With r²SCAN, we obtain for diplatinum silicide (I4/mmm, tetragonal) (absolute temperature 600 K) a median free path ℓ of the phonons that carry heat of 13 nm, a median velocity of the phonons responsible for heat conduction of 2.1 km s⁻¹ and a median lifetime of the phonons responsible for heat conduction of 5.5 ps.
With r²SCAN, we obtain for Y2PdCuGa4 (Amm2, orthorhombic) a superconducting T_c for a Coulomb pseudopotential of 0.10 of 0.00 K and a superconducting T_c for a Coulomb pseudopotential of 0.16 of 0.00 K.
With HSE, we obtain for AgMgScF6 (P-31c, trigonal) an electronic part of the relative permittivity (ε_el) of 2.16, an index of refraction of 1.47, a birefringence Δn of 0.025, a reflectance in the transparent region below the gap of 0.036 and an electronic polarisability of 8.42 Å³ per formula unit.
Calculations on positive charge carriers (holes) in Na2Mg2RuH8 (Pbam, orthorhombic) with HSE06+SOC yield a S (300 K, doping 1e+18 cm⁻³) of 678 uV/K, a S (300 K, doping 1e+19 cm⁻³) of 480 uV/K, a S (300 K, doping 1e+20 cm⁻³) of 283 uV/K and a S (300 K, doping 1e+21 cm⁻³) of 97 uV/K.
Calculations on NaTiF4 (Pbcn, orthorhombic) with r²SCAN+U yield an average on-site force constant of Na of 60 N/m, an average on-site force constant of Ti of 364 N/m and an average on-site force constant of F of 118 N/m.
Calculations on LaCo3O6 (C2/m, monoclinic) with r²SCAN+U yield a u_rms(O) along a at 298 K of 0.064 Å, a r.m.s. amplitude of vibration of oxygen parallel to the b axis at 298 K of 0.064 Å and a root-mean-square displacement of oxygen along the c axis at 298 K of 0.072 Å.
With r²SCAN, we obtain for VPt3 (Pm-3m, cubic) a formation energy from the elements of -0.52 eV/atom. When VPt3 (I4/mmm) is measured, the formation enthalpy is -110 kJ/mol (direct synthesis calorimetry at 1473 K).
With r²SCAN+SOC, we obtain for positive charge carriers (holes) in LaAg3S3 (R-3, rhombohedral) a S (600 K, doping 1e+18 cm⁻³) of 752 uV/K, a S (600 K, doping 1e+19 cm⁻³) of 554 uV/K, a S (600 K, doping 1e+20 cm⁻³) of 357 uV/K and a S (600 K, doping 1e+21 cm⁻³) of 165 uV/K.
Calculations on InGaVF6 (P312, trigonal) with r²SCAN+U yield a root-mean-square displacement of fluorine along the c axis at 298 K of 0.170 Å and a r.m.s. amplitude of thermal vibration of F transverse to the c-axis at T = 298 K of 0.141 Å.
Calculations on SrLaAl3O7 (Cmm2, orthorhombic) with r²SCAN yield an energy above the convex hull of 2 meV atom⁻¹, an E_coh of 6.48 eV/atom and a volumetric mass density of 4.27 g/cm³.
Calculations on copper(II) tungstate (P-1, triclinic) with r²SCAN yield an average on-site force constant of Cu of 218 N/m, an average on-site force constant of W of 768 N/m and an average on-site force constant of O of 268 N/m.
With r²SCAN, we obtain for Rb2Cu2TiS4 (P42/mcm, tetragonal) (absolute temperature 300 K) a cubic anharmonicity of the forces at classical thermal amplitudes as a percentage of the harmonic term of 21, a Γ_4ph as a percentage of Γ_total for heat-carrying phonons of 15 and a tunnelling contribution as a percentage of thermal conductivity of 7.
Calculations on Ca3AlSb3 (Pnma, orthorhombic) (absolute temperature 600 K) with r²SCAN+rVV10 yield a cubic anharmonicity of the forces at classical thermal amplitudes as a percentage of the harmonic term of 29, a Γ_4ph as a percentage of Γ_total for heat-carrying phonons of 10 and a tunnelling contribution as a percentage of thermal conductivity of 19.
Calculations on CaNiPt3O8 (R-3m, rhombohedral) with r²SCAN+U yield a net magnetic moment μ of 0.00 μB/atom.
With HSE, we obtain for cubic stannous tungstate an electronic part of the relative permittivity (ε_el) of 3.87, an index of refraction of 1.97, a birefringence Δn of 0.000, a reflectance in the transparent region below the gap of 0.106 and an electronic polarisability of 11.6 Å³ per formula unit.
With r²SCAN+SOC, we obtain for holes in Ag(XeF2)2(PF6) (I4/mcm) a S (300 K, doping 1e+18 cm⁻³) of 619 uV/K, a S (300 K, doping 1e+19 cm⁻³) of 420 uV/K, a S (300 K, doping 1e+20 cm⁻³) of 222 uV/K and a S (300 K, doping 1e+21 cm⁻³) of 50 uV/K.
With r²SCAN, we obtain for La3ScS6 (Pnnm, orthorhombic) (absolute temperature 600 K) a frequency at which the normalised accumulated lattice thermal conductivity reaches 50% of 49 cm-1 and a frequency at which the normalised accumulated lattice thermal conductivity reaches 90% of 135 cm-1.
With r²SCAN, we obtain for LiBeN (P21/c) (at 300 K) an a-axis lattice thermal conductivity of 16 W/m-K, a b-direction phonon thermal conductivity k_ph of 15 W/m-K and a c-axis lattice thermal conductivity of 26 W/m-K.
With r²SCAN, we obtain for Sr6HoSc(BO3)6 (R-3, rhombohedral) a phonon free energy F_ph(50 K) of 87 meV atom⁻¹, a phonon free energy F_ph(100 K) of 85 meV atom⁻¹, a phonon free energy F_ph(200 K) of 76 meV atom⁻¹, a phonon free energy F_ph(298 K) of 59 meV atom⁻¹, a phonon free energy F_ph(600 K) of -24 meV atom⁻¹ and a phonon free energy F_ph(1000 K) of -185 meV atom⁻¹.
With r²SCAN+rVV10, we obtain for CrMoSe4 (P-6m2, hexagonal) (absolute temperature 600 K) a median v_g (heat carriers, highest-κ direction) of 2.3 km s⁻¹ and a median τ_ph (heat carriers, highest-κ direction) of 12 ps.
With r²SCAN, we obtain for α-PdBi2 an electron-phonon interaction constant λ_el-ph of 0.57, a relative contribution of the three lowest phonon branches to λ of 31 %, a superconducting T_c of 0.99 K, a superconducting critical temperature T_c (anisotropic calculation) of 1.0 K, a T_c^McMillan of 1.1 K and an Allen–Dynes T_c of 1.1 K. Experimentally, it has an electron–phonon coupling constant of 0.54 (alpha, monoclinic centrosymmetric, single crystal, by McMillan's formula, heat capacity with McMillan analysis) and a superconducting temperature of 1.7 K.
With r²SCAN+rVV10, we obtain for YbBr2 (Pbca) (at 300 K) a κ_L of 0.92 W/m-K, a lattice thermal conductivity κ_pure of isotopically pure material of 0.93 W/m-K, a lattice thermal conductivity of a polycrystal with 100 nm grains of 0.77 W/m-K, a thermal diffusivity of the lattice of 0.65 mm²/s, a C_V of 1.42 MJ/(m³ K) and a specific-heat-weighted anharmonic phonon linewidth in percent of frequency of 3.4.
With r²SCAN+U+rVV10, we obtain for O1-cobalt dioxide (P-3m1, trigonal) (absolute temperature 600 K) a frequency at which the normalised accumulated lattice thermal conductivity reaches 50% of 152 cm-1 and a frequency at which the normalised accumulated lattice thermal conductivity reaches 90% of 353 cm-1.
With r²SCAN+U, we obtain for Mg3Fe4V6O24 (P-1, triclinic) (remark: has imaginary modes; without LO-TO splitting) a highest phonon wavenumber at q = 0 (without LO–TO splitting) of 1001 cm-1.
With r²SCAN, we obtain for BiScO4 (Cmmm, orthorhombic) (absolute temperature 300 K) a frequency ω at which the normalized cumulative κ_L of 100 nm grains reaches 50% of 111 cm-1 and a frequency ω at which the normalized cumulative κ_L of 100 nm grains reaches 90% of 277 cm-1.
Calculations on ErNiGa4 (Cmcm, orthorhombic) with r²SCAN yield a plasma frequency ω_p of 4.9 eV, a root-mean-square Fermi velocity of 0.70 ×10⁶ m/s, a density of states at the Fermi level for both spins of 0.31 per eV per atom, an electron-phonon interaction constant λ_el-ph of 0.47, a transport electron-phonon coupling constant of 0.48 and a median phonon energy weighted by α_tr²F(ω)/ω of 12 meV.
Calculations on NiFeTeO6 (P42nm, tetragonal) with r²SCAN+U yield an average on-site force constant of Ni of 304 N/m, an average on-site force constant of Fe of 241 N/m, an average on-site force constant of Te of 581 N/m and an average on-site force constant of O of 218 N/m.
With r²SCAN, we obtain for CuMg14AlO16 (P4/mmm, tetragonal) (absolute temperature 300 K) a frequency ω at which the normalized cumulative κ_L of 100 nm grains reaches 50% of 193 cm-1 and a frequency ω at which the normalized cumulative κ_L of 100 nm grains reaches 90% of 409 cm-1.
Calculations on holes in CuC3N3H4Br (P-1) with HSE06+SOC (remark: The holes are so heavy that they may hop rather than move in bands, which the calculation assumes) yield a S (600 K, doping 1e+18 cm⁻³) of 770 uV/K, a S (600 K, doping 1e+19 cm⁻³) of 571 uV/K, a S (600 K, doping 1e+20 cm⁻³) of 372 uV/K and a S (600 K, doping 1e+21 cm⁻³) of 170 uV/K.
With r²SCAN+SOC, we obtain for CuP10 (P-1, triclinic) (remark: The undoped crystal's own electrons and holes change the coefficient by 10 μV/K or more up to 10¹⁸ per cm³ at 900 K, and the second set's often at heavier doping and lower temperature too. Those values hang on the gap, and on giving electrons and holes the same relaxation time. r2SCAN usually makes a gap too narrow. HSE06 gives these bands a gap of 1.67 eV) a σ/τ at zero doping and T = 600 K of 0.00018 ×10¹⁸ per Ω m s and a σ/τ at zero doping and T = 900 K of 0.010 ×10¹⁸ per Ω m s.
With r²SCAN+SOC, we obtain for MgBeSn2As4 (I-4, tetragonal) (remark: The undoped crystal's own electrons and holes change the coefficient by 10 μV/K or more up to 10¹⁸ per cm³ at 900 K, and the second set's often at heavier doping and lower temperature too. Those values hang on the gap, and on giving electrons and holes the same relaxation time. r2SCAN usually makes a gap too narrow. HSE06 gives these bands a gap of 1.20 eV) a S_undoped(600 K) with DOS scattering of -496 uV/K and a S_undoped(900 K) with DOS scattering of -347 uV/K.
Calculations on CsK(ClO4)2 (R-3m) with r²SCAN (remark: without LO-TO splitting) yield a highest phonon wavenumber at q = 0 (without LO–TO splitting) of 1143 cm-1.